Crystal  Space group  Case  Theory  Remark  Result  measured
RbGd2CuSe4  Cmcm  -  r2SCAN+rVV10  -  volume 26.5 Å³/atom  volume 26.63 Å³/atom (diffraction)
Ba2SrIn2O6  I4/mmm  -  r2SCAN  -  binding energy of a hydrogen-like donor 16.8 meV; orbital radius of a hydrogen-like donor 20.5 Å; static permittivity that screens a point charge 20.7  -
Zn2SnGeP4  I-4  -  derived from HSE06, and from the study of doping limits (r2SCAN, against HSE06's band edges)  -  span between the two doping limits 1.55 eV  -
ditungsten trinitride (W2N3)  Cm  N self-interstitial (N_i)  r2SCAN  -  binding energy of one added N atom -4.07 eV; volume that one added N atom takes up 9.5 Å³; change of the cell's net moment with one N atom added 0.58 μB  -
alpha-aluminum oxide  -  substitutional Mg impurity at the Al site (Mg_Al)  r2SCAN, against HSE06's band edges  -  defect's acceptor level, above the valence-band top 1.60 eV; defect's deepest level, from the nearer band edge 1.60 eV; peak of the defect's emission 5.09 eV; defect's classical barrier to capture 4.62 eV  -
Zn4BeS5(312)  I-4  against: water  band alignment in G0W0 (on r2SCAN's bands)  -  ionisation energy by G0W0 7.45 eV; margin for making hydrogen at pH 7 by G0W0 0.86 eV; margin for making oxygen at pH 7 by G0W0 2.20 eV; limiting margin for splitting neutral water by G0W0 at the most stable face 0.86 eV  -
Mg8Ga16Si7CAs32  I-42m  -  r2SCANh  -  magnetic moment 0.00 μB/atom  -
Hf2VAl3  R-3m  -  r2SCAN  -  formation energy -0.49 eV/atom  -
Zr3Mn2Ni4(1-11)  P-1  -  r2SCAN  -  surface energy 1.95 J/m2  -
Zr5Ir3(0001)  P6122  -  r2SCAN  -  work function 3.41 eV  -
NaSr2AlP3  C2/m  -  HSE06  -  calculated band gap 0.97 eV  -
Ga4Al4SnSb6Te  F-43m  no spin  r2SCAN+rVV10  -  volume 29.2 Å³/atom  -
Sc7Ni2Te2  Imm2  -  r2SCAN+rVV10  the magnetic order is undecided  magnetic moment 0.06 μB/atom  -
CuBe2InS4  I-42m  -  r2SCAN  no self-trapped carrier was found  hole self-trapping energy 0.00 eV  -
Ca2Ni3O8  C2/m  -  r2SCAN+rVV10  -  shear modulus 60 GPa; Young's modulus 159 GPa  -
TbDy2Pd(010)  Pnma  -  PBEsol  -  surface energy 1.17 J/m2  -
Ba2Mg3F10  C2/m  -  r2SCAN+rVV10  -  formation energy -4.04 eV/atom  -
Cu2MgGeSe4(102)  I-42m  -  r2SCAN+rVV10  -  semilocal ionisation energy 5.25 eV; semilocal electron affinity 4.76 eV  -
Sr2PdIn3  Cm  -  r2SCAN  -  formation energy -0.65 eV/atom  -
YZr4N5(105)  Immm  -  r2SCAN  -  work function 1.87 eV  -
LiMg2AlSe4  I-42m  -  HSE06  -  calculated band gap 3.83 eV  -
CsDyBeTe3  Cmcm  (130) surface  r2SCAN  -  surface energy 0.23 J/m2  -
Bi6CoO12  P-1  -  r2SCAN  -  magnetic moment 0.00 μB/atom  -
Sr2La2O5  Cmce  -  r2SCAN  -  depth of the self-trapped hole's level 1.41 eV; hole self-trapping energy 0.424 eV  -